Simulation summary

compound & symmetry & case & method & remark & result & measured \\
\hline
CdMg$_2$CaO$_4$ & Cmmm & - & DFT-LDA & - & electron effective mass 0.29 electron masses & - \\
AgYSe$_2$ & P-42$_1$m & - & SCAN+rVV10 & - & formation energy -1.40 eV per atom & - \\
Sn3Ge5 & Pmm2 & - & OFR2 & - & volume 26.6 Å³ per atom & - \\
Co$_7$Mn & Fm-3m & - & TM & - & magnetic moment 1.84 μB per atom & - \\
LiC$_2$S$_2$ & C2/m & - & HSE06 hybrid DFT & without LO-TO splitting & highest zone-center phonon 1527 cm⁻¹ & - \\
gamma-indium monoselenide & R3m & +3% shear strain between [1-100] and [0001] & PET-OMAD-S+D3(BJ) (machine-learned potential) & - & energy relative to the unstrained cell 1.202 meV/atom; shear stress 0.497 GPa & - \\
VSiGe & P3$_2$12 & - & HSE06 hybrid DFT & - & density of states within about 0.2 eV of the Fermi level 0.364 states/eV per atom & - \\
Ti$_2$ZrC & Cmmm & - & HSE06 hybrid DFT & - & theoretical band gap 0.00 eV & - \\
gallium nitride & R3m & - & CAM-B3LYP & - & volume 11.3 Å³ per atom & GaN (P63mc): volume = 11.52 Å³/atom (diffraction) \\
Sn$_2$InMg$_9$ & P4/mmm & - & r2SCAN meta-GGA & - & density 3.584 g/cm³; mean distance to the nearest neighbour 3.140 Å; lattice constant a 4.442 Å; lattice constant c 13.41 Å; mean distance from the Sn site to its 12 nearest neighbours 3.151 Å & - \\
NbSc$_2$LiO$_6$ & R3 & - & HSE12s & - & theoretical band gap 5.72 eV & - \\
Mg7Sn & Fm-3m & - & r2SCAN meta-GGA & - & phonon-limited resistivity at 300 K 8.7 μΩ cm & - \\